Computed values

| crystal | symmetry | case | experiment | functional | remark | result |
|---|---|---|---|---|---|---|
| Mg3Zn2HgS6 | P3m1 | - | - | r²SCAN+rVV10 | - | mh* (harmonic average over directions) 0.566 m0 |
| tetragonal Au2Ni | I4/mmm | - | - | PBEsol+DMFT | - | maximum PM-phase persistent d-shell moment 0.412 μB; max. d-shell μ_inst 1.008 μB; quasiparticle mass enhancement 1/Z 2.322 |
| orthorhombic GaInB2As4 | Amm2 | - | - | HSE | - | calculated Eg^dir 0.748 eV |
| tetragonal GaAs (gallium arsenide) | P42/mnm | - | GaAs (F-43m): volume 22.59 Å³/atom (diffraction) | r²SCAN+D4 | - | atomic volume 23.7 Å^3/atom |
| orthorhombic NaBiTi2O6 (sodium bismuth titanate) | Pmm2 | - | - | SevenNet-l3i5 (machine-learned potential) | - | formation energy from the elements -2.44 eV atom⁻¹ |
| KNbSe3 | Amm2 | - | - | GGA-PBEsol | - | atomic volume 26.3 Å^3/atom |
| rhombohedral Sn5Si3C2 | R3m | - | - | GGA-PBEsol | - | calculated band gap 0.00 eV |
| ScInAl2N4 | C2/m | at 2 GPa | - | r²SCAN | - | atomic volume 10.1 Å^3/atom |
| monoclinic HgTlCsS2 | P2/c | - | - | DSH+SOC | - | calculated band gap 2.77 eV |
| hexagonal GaNiPtSc | P-6m2 | - | - | GGA-PBEsol | - | elastic stiffness coefficient c33 229.3 GPa; elastic stiffness coefficient c44 49.55 GPa; Poisson's ratio (Voigt–Reuss–Hill average) 0.357; longitudinal sound speed in the polycrystalline material 4.633 km s⁻¹; transverse wave speed cT in a polycrystalline solid 2.182 km s⁻¹; Debye temperature from elastic constants 293.4 K |
| trigonal Mo4WNb | P3m1 | - | - | HISS | - | electronic DOS in a window of about ±0.2 eV centered on the Fermi energy 0.365 states/eV per atom |
| rhombohedral Pb2Cs2O3 | R-3m | - | - | GGA-PBEsol | - | atomic volume 26.8 Å^3/atom |
| orthorhombic PtMn5 | Cmmm | - | - | AM05 | doubtful: the run may have ended in a false, metastable or unconverged electronic or spin state | net magnetization 0.00 Bohr magnetons per atom |
| monoclinic ThLi2K2S4 | C2/m | - | - | r²SCAN | - | static dielectric constant 10.5 |
| trigonal Ba3S2Se | P-3m1 | - | - | GGA-PBEsol | - | bulk modulus B0 44 GPa |
| orthorhombic Al6Cu2YLa | Amm2 | - | - | mBEEF | doubtful: it includes the strain energy of another functional's geometry | formation energy from the elements -0.52 eV atom⁻¹ |
| Na3MnH6 | R-3 | -3.6% biaxial strain in the (11-20) plane | - | r²SCAN+rVV10 | - | largest local magnetic moment (spin contribution) 1.658 μB; total energy per atom referenced to zero strain 6.706 meV per atom; average in-plane stress (σxx + σyy)/2 (tensile > 0) -3.068 GPa |
| InGa2BSb3P | Cm | - | - | PET-OMAD-S (machine-learned potential) | - | arithmetic mean of the Voigt and Reuss shear moduli 25.82 GPa; Young's modulus (Voigt–Reuss–Hill average) 67.18 GPa; Poisson's ratio (Voigt–Reuss–Hill average) 0.301; Vickers hardness (empirical model) 3.899 GPa; longitudinal sound speed in the polycrystalline material 4.044 km s⁻¹; transverse wave speed cT in a polycrystalline solid 2.158 km s⁻¹ |
| cubic ScLiRb2F6 | Fm-3m | using the Rb2LiGaF6 cell parameters | - | HSE12 | - | calculated band gap 10.18 eV |
| rhombohedral MoVF6 | R-3 | under uniaxial strain of +0.75% in the [11-20] direction | - | HISS | - | net magnetization 0.62 Bohr magnetons per atom |
| hexagonal MoN2 (molybdenum dinitride) | P63/mmc | 10 GPa | - | r²SCAN | - | volume change -2.760 % |
| rhombohedral RuLaBa2O6 | R-3 | -1.5% (0001) biaxial strain | - | SevenNet-0 (machine-learned potential) | not the ground state; without LO-TO splitting | highest phonon wavenumber at q = 0 (without LO–TO splitting) 713 cm-1 |
| hexagonal CdLiSb | P63mc | - | - | GGA-PBEsol | - | formation energy from the elements -0.34 eV atom⁻¹ |
| Au2ZnAsS4 | I-42m | - | - | GGA-PBEsol | without LO-TO splitting | highest phonon wavenumber at q = 0 (without LO–TO splitting) 287 cm-1 |